First-principles data

Compound  Symmetry  Functional  Calculated band-gap energy [eV]  measured
Sc4Al2O9  P21/c  DD-r2SCANH  7.46  -
thortveitite-type cadmium pyrovanadate  -  r2SCAN  2.85  -
CuAlGeS4  I-4  HSE06  2.92  -
V2OF5  P1  HSE06  2.94  -
RbLiCdO2  C2/m  HSE06  2.64  -
Ge3As2Se6  R-3m  r2SCAN+rVV10  0.39  -
cryolite-type sodium hexafluoroindate  -  DD-r2SCANH with spin-orbit coupling  11.61  -
ZnSe  Fm-3m  r2SCAN  0.00  ZnSe (cubic, F-43m): band gap 2.8 eV
Y3Pd2Ga9  Immm  HSE06  0.00  -
LaBi2O4Cl  P21/c  HSE06  3.46  band gap 2.79 eV (powder, optical absorption edge)
Li3CuV4O12  C2  HSE06  1.94  -
Mg2PN3  Cmc21  DD-RSH-CAM  6.02  band gap 5.3 eV (powder, N K-edge X-ray emission and absorption spectroscopy)
wurtzite lithium bromide  -  r2SCANh  6.26  LiBr (Fm-3m): band gap 7.9 eV
In5SnSb3Te  P1  HSE06  0.31  -
TlV2Te4  C2/m  r2SCAN+rVV10  0.00  -
InAl4Sb5  I-4  r2SCAN+rVV10  1.42  -